DFT results

1. TmRhAl (space group Pnma): r2SCAN energy of formation -1.02 eV/atom
2. Ba(AsF6)2 (space group P-4m2): HSE06+D3 energy of formation -2.64 eV/atom
3. CdCl2 (space group R-3m), no spin: r²SCAN+rVV10 energy of formation -1.43 eV/atom; vs measured: CdCl2 (C19, R-3m): formation enthalpy -391.5 kJ/mol (298.15 K)
4. MoSeS (space group P-3m1): r²SCAN+D4 energy of formation -0.87 eV/atom
5. CdTi8Sn7F48 (space group Fm-3m): PBE0 energy of formation -3.12 eV/atom
6. NaCl-type DyP: r2SCAN energy of formation -1.88 eV/atom
7. Sr2Y2O5 (space group C2/m): r2SCAN energy of formation -3.43 eV/atom
8. CuPt-ordered GaAs0.5P0.5: r2SCAN energy of formation -0.48 eV/atom
9. W5InB18 (space group P3m1): r2SCAN energy of formation -0.08 eV/atom
10. Ga12Al4P15N (space group R3m): r²SCANh energy of formation -0.58 eV/atom
11. PdV2O6 (space group C2/c): r2SCAN energy of formation -2.04 eV/atom
12. Dy2AuBi4 (space group P-4m2): r²SCAN+rVV10 energy of formation -0.63 eV/atom
13. UNiGa5 (space group P4/mmm): r2SCAN energy of formation -0.41 eV/atom
14. PbMg3Cd8Zn4Te16 (space group I-4): HSEsol energy of formation -0.60 eV/atom
15. InSe (space group I4/mmm): r²SCAN+rVV10 energy of formation -0.61 eV/atom; vs measured: InSe (phase not stated): formation enthalpy -28 kcal/mol, or -0.607 eV/atom (298 K)
16. pyrochlore Y2Ti2O7 (space group Fd-3m): HSEsol energy of formation -3.61 eV/atom; vs measured: formation enthalpy -3870 kJ/mol, or -3.65 eV/atom (powder, 298.15 K, oxide melt solution calorimetry)